PBE gives a neutral germanium-on-nitrogen antisite defect (site 2 of 4) in ordered MgGe0.5Si0.5N2 (No. 7) (32-atom cell) a net spin magnetisation per cell of 1 μB and a largest single-site spin moment (m_max) of 0.308 μB.

When MoO3 (P21/m) is measured, a = 3.954, b = 3.687, c = 7.095 Å (on the paper's own axes). When MoO3 (Pnma) is measured, the density is 4.7 g/cm³ (given as relative density). rev-vdW-DF2 predicts that ε-MoO3 has a lattice parameter a of 3.902 Å, a unit-cell parameter b of 3.703 Å, a c of 7.264 Å, a density of 4.682 g/cm3, a ⟨d_NN⟩ of 1.770 Å and a β (conventional cell) of 103.4 deg.